{"compound": "orthorhombic Cs3KI4", "space_group": "No. 65", "method": "r²SCAN", "CBM effective mass [m_0]": 0.36}
{"compound": "AgPt2Zn2Ga2", "space_group": "R-3m", "method": "r²SCAN", "ρ [g/cm3]": 11.48, "average nearest-neighbor distance [Å]": 2.556, "cell parameter a [Å]": 4.320, "cell length c [Å]": 20.63, "⟨d⟩ from the Ag site to its 14 NNs [Å]": 2.860}
{"compound": "trigonal Ti2GeSSe5", "space_group": "No. 156", "method": "rVV10", "E_form [eV per atom]": -0.8}
{"compound": "ZrPd3Si2", "space_group": "P6/mmm", "method": "BEEF-vdW", "mean atomic volume [Å³ per atom]": 16}
{"compound": "La2LuAlS6", "space_group": "R3", "method": "MACE-MPA-0 (machine-learned potential)", "Hill shear modulus [GPa]": 25.03, "Hill-averaged Young's modulus [GPa]": 66.06, "elastic tensor component C11 [GPa]": 112.2, "elastic tensor component C12 [GPa]": 66.06, "elastic tensor component C13 [GPa]": 40.62, "elastic tensor component C33 [GPa]": 65.50}
{"compound": "cubic LaPtSb", "space_group": "No. 216", "method": "DFT-LDA", "remark": "without LO-TO splitting", "highest-frequency Γ mode without LO–TO splitting [1/cm]": 158}
{"compound": "monoclinic HgZn2S3", "space_group": "No. 5", "method": "GGA-PBEsol", "bulk elastic modulus [GPa]": 63}
{"compound": "Ba2ZrPdO6", "space_group": "Fm-3m", "method": "BEEF-vdW", "E_form [eV per atom]": -2.4}
{"compound": "Sn2Si3", "space_group": "Imm2", "system": "at 4.5 GPa", "method": "PET-OMAD-S (machine-learned potential)", "remark": "without LO-TO splitting", "highest-frequency Γ mode without LO–TO splitting [1/cm]": 481}
{"compound": "AlHf4N4", "space_group": "I4/m", "system": "on the lattice of ScHf4N4", "method": "r²SCAN", "DOS near EF (about ±0.2 eV) [states/eV per atom]": 0.350}
{"compound": "Pt3Rh", "space_group": "Pm-3m", "system": "at 6 GPa", "method": "r²SCAN", "mean atomic volume [Å³ per atom]": 15}
{"compound": "hexagonal CeCuGe", "space_group": "No. 194", "measured": "ordered moment 1.11 μB (for Ce, 1.5 K, neutron powder diffraction)", "method": "PBEsol+SOC", "DOS near EF (about ±0.2 eV) [states/eV per atom]": 2.667, "highest spin magnetic moment among all atomic sites [μB]": 0.646, "max. abs. orbital moment on a single atom [μB]": 0.410}
{"compound": "trigonal In4Al2PSb5", "space_group": "No. 156", "method": "PET-MAD-S 1.6 (machine-learned potential)", "E_form [eV per atom]": -0.2}
{"compound": "orthorhombic AgSbS", "space_group": "No. 31", "method": "GGA-PBEsol", "E_form [eV per atom]": -0.1}
{"compound": "monoclinic InSbF6", "space_group": "No. 12", "method": "HSE", "computed lowest direct bandgap [eV]": 4.905}
{"compound": "cubic LiCaCoH6", "space_group": "No. 216", "system": "+1% (110) biaxial strain", "method": "HSE", "computed lowest direct bandgap [eV]": 4.502}
{"compound": "Ru2PtAl3", "space_group": "Cmmm", "method": "HSE", "DOS near EF (about ±0.2 eV) [states/eV per atom]": 0.156}
{"compound": "orthorhombic antimony(III) fluoride", "space_group": "No. 40", "system": "at 0.5 GPa", "measured": "SbF3 (Ama2) at ambient pressure: optical gap 4.3 eV (UV-vis-NIR absorption edge)", "method": "DD-RSH-CAM", "computed band gap [eV]": 7.5}
{"compound": "tetragonal Sc4InN5", "space_group": "No. 87", "method": "HSE", "E_form [eV per atom]": -1.6}
{"compound": "wolframite-type indium vanadate", "space_group": "No. 13", "method": "TASK", "computed band gap [eV]": 2.3}
{"compound": "rhombohedral Sr2AuO2Br", "space_group": "No. 166", "method": "WC", "CBM effective mass [m_0]": 0.65}
{"compound": "tetragonal TaVMoRu", "space_group": "No. 99", "method": "PET-MAD-S 1.6 (machine-learned potential)", "E_form [eV per atom]": -0.3}
{"compound": "orthorhombic In2Al2AsSb3", "space_group": "No. 25", "method": "GGA-PBEsol", "mean atomic volume [Å³ per atom]": 30}
{"compound": "monoclinic NbTe2Cl2", "space_group": "No. 12", "method": "r2SCAN+D3(BJ)", "mean atomic volume [Å³ per atom]": 28}
{"compound": "rhombohedral C7Si9", "space_group": "No. 160", "method": "DFT-LDA", "remark": "doubtful: it includes the strain energy of another functional's geometry", "E_form [eV per atom]": 0.5}
{"compound": "monoclinic Pb4SiGe5", "space_group": "No. 8", "system": "constrained to the Sn4SiGe5 lattice", "method": "DFT-LDA", "DOS near EF (about ±0.2 eV) [states/eV per atom]": 0.071}
{"compound": "orthorhombic chromium diarsenide", "space_group": "No. 58", "method": "HSE", "remark": "not the ground state; doubtful: the cell isn't fully relaxed", "highest spin magnetic moment among all atomic sites [μB]": 3.117}
{"compound": "hexagonal BaMgCd", "space_group": "No. 187", "method": "GGA-PBEsol", "remark": "without LO-TO splitting", "highest-frequency Γ mode without LO–TO splitting [1/cm]": 182}
{"compound": "TiMnTe4", "space_group": "P-3m1", "system": "+2.25% shear strain between [11-20] and [0001]", "method": "rVV10", "total magnetic moment per atom [μB per atom]": 0.5}
{"compound": "Zr2TiSSe5", "space_group": "Cm", "system": "at 0.5 GPa", "method": "r2SCAN+D3(BJ)", "largest S–ligand distance in the first coordination shell [Å]": 2.542, "volume change [%]": -1.527}
{"compound": "rhombohedral PtNi3O6", "space_group": "No. 146", "system": "+3% biaxial strain in (0001), no Poisson relaxation", "method": "AM05", "total magnetic moment per atom [μB per atom]": 0.0}
{"compound": "HfTiSi2S8", "space_group": "I-4m2", "method": "GGA-PBEsol", "vt (polycrystal) [km s⁻¹]": 3.475, "θD from elastic constants [K]": 427.4}